Simulation summary

## Bi2FeHf3Zr3 (P-62m)
DFT-LDA results
mean density of states in a window of roughly ±0.4 eV centred on EF: 0.949 states/eV per atom

## rutile SnO2 (P42/mnm), Mn substituting for Sn, 1 in 8
HSE06 hybrid DFT results
theoretical largest spacing between adjacent energy levels near the Fermi level: 2.517 eV
theoretical occupied-unoccupied gap: 2.517 eV
total spin magnetic moment of the cell: 3 μB
maximum site-projected spin moment: 2.841 μB
lab value: undoped SnO2 (rutile, P42/mnm): band gap 3.7 eV

## Hf5N2Zr2 (C2/m), (010) slab, 8.8 Å thick film
HSE06 hybrid DFT results
theoretical band gap: 0.00 eV

## HfMoN3Zr (P-6m2), substitutional Ta on the Zr site (Ta_Zr) (site 1 of 2), 1 of 8 replaced
r2SCAN+SOC results
energy of substitution: 1.07 eV

## LiO6ScTi2 (R3), neutral Li-on-Sc antisite defect (Li_Sc), 40-atom supercell
GGA-PBEsol results
total spin magnetic moment of the cell: 2 μB
maximum site-projected spin moment: 0.218 μB

## chalcopyrite AgGaS2, substitutional Se on the Ag site (Se_Ag), 1 of 8 replaced
HSE06 hybrid DFT results
theoretical occupied-unoccupied gap: 1.251 eV
total spin magnetic moment of the cell: 1 μB
maximum site-projected spin moment: 0.446 μB

## In3N2P (Cc), substitutional Ge on the P site (Ge_P), 1 of 6 replaced
r2SCAN+D3(BJ)-ATM results
remark: doubtful
total spin magnetic moment of the cell: 0.407 μB
maximum site-projected spin moment: 0.105 μB

## AlCl6In, substitutional Se on the Cl site (Se_Cl) in a sheet, 1 of 24 replaced
r2SCAN meta-GGA results
remark: doubtful
electron affinity: 6.08 eV

## Co2PdNi6 (C2/m)
r2SCAN+SOC results
mean density of states in a window of roughly ±0.2 eV centred on EF: 1.023 states/eV per atom
maximum site-projected spin moment: 1.965 μB
maximum absolute local orbital moment: 0.079 μB

## LaPPd (P63/mmc), substitutional Ba on the La site (Ba_La), 1 of 8 replaced
HSE06 hybrid DFT results
remark: doubtful
mean density of states in a window of roughly ±0.4 eV centred on EF: 0.133 states/eV per atom

## Al5Co4Ni (P4/mmm), (110) slab, 6.0 Å thick film
GGA-PBEsol results
mean density of states in a window of roughly ±0.2 eV centred on EF: 0.739 states/eV per atom

## LaPt2Y (Amm2)
MS-B86bl results
remark: doubtful: it includes the strain energy of another functional's geometry
heat of formation: -1.18 eV atom⁻¹

## Se8TaTiZr2 (C2/m), neutral vacant Se site (Va_Se) (site 3 of 4), 24-atom supercell, referenced to the pure elements
r2SCAN meta-GGA results
remark: doubtful: it includes the strain energy of another functional's geometry
E_form: 2.67 eV

## BaCoSi2, (100) slab, ~10 Å thick, indexed on the ordered crystal's axes, outermost Ba replaced by Sr
HSE06 hybrid DFT results
mean density of states in a window of roughly ±0.2 eV centred on EF: 0.425 states/eV per atom

## Au4BaSr (Immm), (100) slab, 9.5 Å thick film
GGA-PBEsol results
remark: doubtful
mean density of states in a window of roughly ±0.2 eV centred on EF: 0.319 states/eV per atom

## Ga2YZn4 (Cmmm), (100) slab, 10.1 Å thick film
GGA-PBEsol results
vacuum work function: 4.30 eV

## BaMoO6W (P312)
MACE-MPA-0 (machine-learned potential) results
Debye characteristic temperature from elastic data: 274.6 K

## As5HfLa4 (I4)
GGA-PBEsol results
a-axis lattice constant: 9.381 Å
c-axis length: 5.970 Å

## CoGe4Pt (R-3m), substitutional Ni on the Pt site (Ni_Pt), 1 of 4 replaced
DFT-LDA results
remark: doubtful: it includes the strain energy of another functional's geometry
energy of substitution: 0.41 eV

## Sr4Zn3HgO8 (R-3m)
r2SCAN meta-GGA results
heat of formation: -2.11 eV atom⁻¹

## IO3Rb (R3m), substitutional Ba on the Rb site (Ba_Rb), 25% Ba-doped
SCAN results
theoretical largest spacing between adjacent energy levels near the Fermi level: 2.542 eV
theoretical occupied-unoccupied gap: 0.000 eV
lab value: undoped IO3Rb (R3m): band gap 4.0 eV (powder)

## Pb3S4Se2Sn3 (P-1), substitutional Al on the Sn site (Al_Sn) (next to 3 S and 3 Se), 1 of 9 replaced
TM results
remark: doubtful: the cells may differ in a second way, such as a distortion that only some of them made, so their differences needn't come from the stated change
theoretical largest spacing between adjacent energy levels near the Fermi level: 0.534 eV

## Ni4PdSc (F-43m), neutral Pd-on-Ni antisite defect (Pd_Ni), 24-atom supercell, referenced to the pure elements
HSE06 hybrid DFT results
remark: doubtful: it includes the strain energy of another functional's geometry
E_form: -0.20 eV

## wolframite-type GaO4Ta (P2/c), (001) slab, 5.0 Å thick film
DFT-LDA results
remark: doubtful: it includes the strain energy of another functional's geometry
surface energy γ: 1.65 J/m2